Calculated properties

According to vdW-DF-C09, ScCo2Sn (Fm-3m) (at 20 GPa) has an average DOS within approximately ±0.2 eV of the Fermi level of 0.563 states/eV per atom, an average Fermi velocity of 3.142 10⁵ m/s, a spin polarization near E$_F$ of 26.28 % and a largest local magnetic moment (spin contribution) of 0.430 μB. Experiment gives ScCo2Sn (Fm-3m) at ambient pressure an ordered moment of 0.55 μB (for Co, magnetization at 5 K).

At the PBEsol level, CoSi (Immm) (+2.25% shear strain between [010] and [001]) shows an average DOS within approximately ±0.2 eV of the Fermi level of 0.567 states/eV per atom, an average Fermi velocity of 2.870 10⁵ m/s, an energy relative to the unstrained structure of 2.537 meV/atom and a shearing stress of 3.167 GPa.

At the PBEsol level, CrB-type NbB (Cmcm) (+1.6% biaxial strain in the (001) plane, other dimensions held) shows an average DOS within approximately ±0.2 eV of the Fermi level of 0.250 states/eV per atom, an average Fermi velocity of 5.799 10⁵ m/s, an energy relative to the unstrained structure of 11.57 meV/atom and an avg. in-plane stress (+ = tension) of 9.912 GPa.

At the r2SCAN+rVV10 level, tetragonal CoGeHf (P4/nmm, no. 129) shows an average DOS within approximately ±0.2 eV of the Fermi level of 0.707 states/eV per atom.